Calculated properties

1. C1 Ge9 (space group Cm): PET-OMAD-S (machine-learned potential) ΔHf 0.20 eV per atom
2. Hf2 O8 Ti1 Zr1 (space group Pm), uniaxial strain ε = +0.8% along [010]: DFT (PBEsol) cell parameter a 5.321 Å, lattice parameter b 3.420 Å, lattice parameter c 7.540 Å, ρ_calc 7.797 g cm⁻³, mean nearest-neighbour (NN) spacing 2.019 Å, min. Ti–1NN distance 1.937 Å
3. Mn3 Ni2 Pt1 Sb3 (space group P3m1), under biaxial strain of -1% in the (0001) plane: DFT (PBEsol) V/N 17.2 Å³ per atom
4. tricopper silicide (space group P-6m2): DFT (PBEsol) V/N 11.9 Å³ per atom
5. Hf1 Nb1 Si4 Ti2 (space group Pmmm): DFT (PBEsol) ρ_calc 6.521 g cm⁻³, mean nearest-neighbour (NN) spacing 2.595 Å, cell parameter a 3.630 Å, lattice parameter b 4.444 Å, lattice parameter c 7.570 Å, avg. NN distance at the Nb site (12 neighbors) 2.838 Å
6. Al1 Fe1 La2 O6 (space group P4/mmm): PET-OMat-S (machine-learned potential) V/N 11.3 Å³ per atom
7. In2AlGaO6 (space group R3), at 3 GPa: DFT (PBEsol) cell parameter a 5.189 Å, lattice parameter c 13.47 Å, ρ_calc 6.698 g cm⁻³, mean nearest-neighbour (NN) spacing 1.949 Å, min. Al–1NN distance 1.884 Å, distance from Al to its farthest first-shell neighbor 1.978 Å
8. S1 Se3 W2, two-dimensional structure, under an in-plane biaxial strain of +2%: GFN1-xTB (tight binding) (remark: doubtful) directional harmonic mean hole mass ⟨1/mh*⟩⁻¹ 0.759 mₑ
9. Ca3 Ge1 S1 (space group Imma), uniaxial strain ε = -4.5% along [010]: DFT (PBEsol) strain energy per atom 9.829 meV per atom, axial stress under uniaxial loading (tensile positive) -2.671 GPa
10. w-indium nitride: r²SCAN+SOC (remark: doubtful: the gap is so narrow that the bands may be crossed or inverted) calculated direct gap Eg,dir 0.021 eV [measured: band gap = 0.7 eV (photoluminescence)]
11. CeO2 (space group P42/mnm): DFT (PBE) V/N 16.0 Å³ per atom [measured: CeO2 (Fm-3m): volume = 13.18 Å³/atom (298 K, diffraction)]
12. Al2 As1 P1 (space group R3m): SevenNet-0+D3(BJ) (machine-learned potential) lowest ω_opt(Γ) (< 0 if imaginary) 95.22 cm^-1
13. Pb3 S4 Se4 Zr1 (space group P3m1): PBE+D3(BJ) ΔHf -0.41 eV per atom
14. Al1 As1 In3 N3 (space group Pm): DFT (PBEsol) ρ_calc 5.884 g cm⁻³, mean nearest-neighbour (NN) spacing 2.091 Å, cell parameter a 5.596 Å, lattice parameter b 3.499 Å, lattice parameter c 7.042 Å, conventional-cell β 91.92 °
15. B2 N3 Sb1 (space group P6_3/mmc): DFT-LDA calculated band gap Eg 0.00 eV
16. zinc-blende BeSe (space group F-43m), +2% uniaxial strain along [110]: DFT-LDA strain energy per atom 2.714 meV per atom, axial stress under uniaxial loading (tensile positive) 2.719 GPa
17. barium titanate (space group Amm2), uniaxial strain ε = +1.5% along [100]: HSE06 hybrid DFT calculated direct gap Eg,dir 4.080 eV [measured: unstrained BaTiO3 (tetragonal, P4mm): smallest direct gap = 3.05 eV (single crystal, 298 K, from k^2 extrapolation, optical absorption edge)]
18. Al1 In1 N2 (space group P2/m), ordering with P2/m symmetry, 56% of pairs unlike: DFT (PBEsol) ΔHf -0.46 eV per atom
19. Ge1 O6 Si1 Zr1 (space group P2), P = 10 GPa: HSE06@PBE calculated band gap Eg 6.42 eV
20. Nb1 S2 Te2 Zr1, two-dimensional structure, under an in-plane biaxial strain of -2.4%: DFT-LDA work function 4.92 eV
21. half-Heusler niobium iron antimonide: DFT (PBEsol) lowest ω_opt(Γ) (< 0 if imaginary) 212.5 cm^-1
22. Pt2SSe3 (space group P2/m): DFT-LDA density of states within about 0.4 eV of the Fermi energy 0.236 states/eV per atom
23. Lu1 O3 Sc1 (space group P-3m1): DFT (PBEsol) (remark: without LO-TO splitting) highest Γ-point phonon frequency 585 cm^-1
24. Be6 Ca1 Cd1 S8 (space group P-42m): DFT (PBE) directional harmonic mean hole mass ⟨1/mh*⟩⁻¹ 0.937 mₑ